Computed values

At the HSE06+D3 level, Al$_{2}$S$_{2}$IBr (#8) (+3.6% shear strain between [010] and [100]) shows a calculated bandgap of 2.84 eV. When ZnSe0.5Te0.5 (alloy, F-43m) at ambient pressure is measured, the band gap is 2.3 eV. According to DFT-HSE06, Zn$_{2}$SeTe (#156) (at 0.5 GPa) has a calculated bandgap of 1.46 eV. As measured, unstrained GeO2 (rutile, P42/mnm) has a band gap of 4.68 eV (10 K, optical absorption). According to DFT-HSE06, GeO2 (Pbca) (on the lattice of TiO2) has a calculated bandgap of 2.82 eV. According to MS-B86bl, WZr$_{2}$HfN$_{4}$ (#25) has a calculated bandgap of 0.00 eV. At the PBEsol+SOC level, Fe$_{2}$Sr$_{2}$OS$_{2}$Br$_{2}$ (#139) shows a calculated bandgap of 0.00 eV. In experiments on unstrained BN (3-layer polytype, R3m), the optical gap is 5.95 eV (8 K, micro-photoluminescence). At the DFT (LDA) level, r-boron nitride (#160) (+1.5% biaxial strain in the (0001) plane) shows a calculated bandgap of 3.87 eV. In experiments on SnMn3 (P63/mmc), the band gap is 0 eV (a metal, no gap). According to DFT-r2SCAN, SnMn$_{3}$ (#225) (remark: not the ground state) has a calculated bandgap of 0.00 eV. According to DFT-HSE06, BiLaLi$_{2}$Se$_{2}$S$_{2}$ (#10) has a calculated bandgap of 1.99 eV. According to r²SCAN+SOC, Nb$_{2}$TaN$_{3}$ (#157) has a calculated bandgap of 0.00 eV. According to M06-2X, YAlPAs (P3m1) has a calculated bandgap of 3.88 eV. According to DFT-r2SCAN, Hf2NiSn3 (R-3m) has a calculated bandgap of 0.00 eV. At the DFT-HSE06 level, V$_{6}$N (#162) shows a calculated bandgap of 0.00 eV. According to DFT-PBEsol, Al5As3Sb2 (Imm2) (+2% biaxial strain in the (001) plane) has a calculated bandgap of 0.70 eV. According to SCAN+rVV10, Ir$_{2}$BaAs$_{2}$ (#139) has a calculated bandgap of 0.00 eV. At the DFT-HSE06 level, alpha-Zn2V2O7 (C2/c) (-0.5% uniaxial strain along [001]) shows a calculated bandgap of 4.27 eV. At the HSE06+D3 level, In$_{2}$Br$_{4}$ICl (#8) (on the lattice of Sc2Br4ICl) shows a calculated bandgap of 3.49 eV.